Calculated properties

At the HSE06 level, antifluorite Na₂S shows a computed bandgap of 3.54 eV.
Experiment gives BP (F-43m) a smallest direct gap of 4.25 eV (film, photo- and electroreflectance). At the PBEsol level, zinc-blende BP (under 10 GPa pressure) shows a computed direct band gap of 3.468 eV.
According to PBEsol+D3(BJ), Ca1 Cd2 P2 [No. 164] has a hole effective mass (harmonic mean over directions) of 0.170 mₑ.
In the lab, CsK2Sb (cubic, AlCu2Mn type, Fm-3m) shows a band gap of 1.0 eV (p-type). According to PBEsol, CsK2Sb [Fm-3m] (at 3 GPa) has a computed direct band gap of 1.327 eV.
Measurements on unstrained LuS (Fm-3m) find a volume of 18.85 Å³/atom (diffraction). According to PBEsol, rock-salt LuS [No. 225] (-0.75% (001) biaxial strain) has a V/N of 18.4 Å3/atom.
At the r2SCAN level, Nb₂CSn MAX phase shows a ΔE_f of -0.51 eV atom⁻¹.
At the PBE level, beta1-Ni₃Si (remark: doubtful) shows a near-Fermi-level density of states (DOS, window half-width ≈ 0.2 eV) of 0.473 states/eV per atom.
According to SCAN, Br3 Cs1 Hg1 [No. 221] (remark: doubtful) has a near-Fermi-level density of states (DOS, window half-width ≈ 0.2 eV) of 0.124 states/eV per atom.
At the MACE-MPA-0 (machine-learned potential) level, zinc-blende BeSe [F-43m] (+2.4% uniaxial strain along [110]) shows an energy relative to the unstrained structure of 3.783 meV/atom and a tension-positive uniaxial stress of 2.802 GPa.
As measured, BeO (P63mc) has a volume of 6.90 Å³/atom (diffraction). According to PBE+D3(BJ), wurtzite BeO [P63mc] has a V/N of 6.8 Å3/atom.
Experimentally, unstrained NaNO2 (Imm2) has an optical gap of 3.14 eV (293.15 K, optical absorption edge). According to PBEsol, NaNO2 [Imm2] (+1% biaxial strain in the (010) plane) has a computed direct band gap of 2.585 eV.
According to PBEsol, Ag2 Au1 In1 [No. 187] has a C44 of 32.56 GPa, a polarization-averaged intraband plasma energy of 7.112 eV, a basal-plane Drude plasma energy ħω_p of 7.111 eV, a c-axis Drude plasma frequency of 7.113 eV, a ρ_0λ averaged over transport directions of 11.28 10⁻¹⁶ Ω m² and a ρ_0λ within the basal plane of 10.77 10⁻¹⁶ Ω m².